DFT results

Formula & Space group & System & experimental value & Method & Mean atomic volume [A^3/atom] \\
\hline
WMo2 & Fmmm & -1.5% biaxial strain in the (001) plane & - & EAM (force field) & 15.5 \\
trigonal Cd3Se2Te & P3m1, no. 156 & - & - & r2SCAN & 30.9 \\
rhombohedral Hf2Nb3N5 & R-3m, no. 166 & at 20 gigapascals & - & PBEsol & 10.3 \\
rhombohedral ordered Hg0.8Zn0.2Se & R3m, no. 160 & biaxial ε∥ = -0.5%, (0001) plane & - & Stillinger-Weber (force field) & 26.8 \\
rhombohedral PtCu3 & R-3m, no. 166 & - & - & PBEsol & 12.5 \\
wurtzite GaP & - & uniaxially strained by +1.6% along [11-20] & unstrained GaP (F-43m): volume = 20.24 Å³/atom (diffraction) & CHGNet 0.3.0 (machine-learned potential) & 20.9 \\
orthorhombic HfZrTiN3 & Imm2, no. 44 & uniaxially strained by -1.6% along [100] & - & PBEsol & 10.8 \\
RuCo2NiSi8 & P2/m & -1.2% biaxial strain in the (100) plane & - & PBE & 13.4 \\
triclinic LuAgSb4O12 & P-1, no. 2 & - & - & PBEsol & 13.7 \\
MgGeN2 & P3m1 & -0.5% biaxial strain in the (0001) plane & - & PET-MAD-S 1.6 (machine-learned potential) & 11.9 \\
hexagonal TiSiC2 & P6_3mc, no. 186 & - & - & PBE & 11.8 \\
orthorhombic ordered Ge0.25Si0.75O2 & Immm, no. 71 & uniaxially strained by -1.5% along [010] & - & PBEsol & 8.1 \\
monoclinic ordered Al0.25Ga0.75N & Pm, no. 6 & - & - & PBE & 11.5 \\
rhombohedral AuSbO2 & R-3m, no. 166 & at 5 gigapascals & - & PBEsol & 16.3 \\
Mo6PtAl & Pm-3 & -1% uniaxial strain along [001] & - & SevenNet-0 (machine-learned potential) & 15.6 \\
monoclinic ordered SnS0.25Se0.25Te0.5 & P2/m, no. 10 & biaxial ε∥ = -1.5%, (001) plane & - & rev-vdW-DF2 & 29.8 \\
pyrite-type RuS2 & Pa-3, no. 205 & - & volume = 14.72 Å³/atom (diffraction) & LDA & 14.2 \\
trigonal ordered Ge0.25Si0.75C & P3m1, no. 156 & - & - & PBE & 10.9 \\
triclinic TaVNb2O10 & P1, no. 1 & biaxial ε∥ = -4.5%, (010) plane & - & MACE-MPA-0 (machine-learned potential) & 13.5 \\
CoAlNi & P3m1 & - & - & PBEsol & 11.4 \\
orthorhombic Sn2CSe6 & C222, no. 21 & - & - & PBE & 35.1 \\
RbLaNiO3 & Imm2 & at 2 GPa & - & PBE & 15.2 \\
monoclinic ordered InGa0.5Al0.5O3 & Cm, no. 8 & - & - & PBE & 11.9 \\
tetragonal CuI & - & uniaxially strained by +1% along [110] & unstrained CuI (F-43m): volume = 27.74 Å³/atom (diffraction) & PET-OMAD-S+D3(BJ) (machine-learned potential) & 23.2 \\
rhombohedral NbW & R-3m, no. 166 & - & - & LDA & 16.7 \\
orthorhombic ZnGePSb & Pmm2, no. 25 & - & - & PET-MAD-S 1.6 (machine-learned potential) & 24.0 \\
rhombohedral ZnHfP2 & R3m, no. 160 & at 1 gigapascals & - & PBE & 22.7 \\
rhombohedral PbZnSeTe & R3m, no. 160 & - & - & PET-OMat-S (machine-learned potential) & 29.3 \\
WC-type TaC & - & - & TaC (Fm-3m): volume = 11.04 Å³/atom (diffraction) & PBEsol & 11.3 \\
Mo & Im-3m & - & volume = 15.58 Å³/atom (diffraction) & PBEsol & 15.3 \\
cubic SrZrO3 & Pm-3m & - & SrZrO3 (Pnma): volume = 13.79 Å³/atom (diffraction) & PET-OMAD-S (machine-learned potential) & 14.1 \\
tetragonal MgGeO2 & P4/nmm, no. 129 & - & - & r²SCAN+rVV10 & 15.0 \\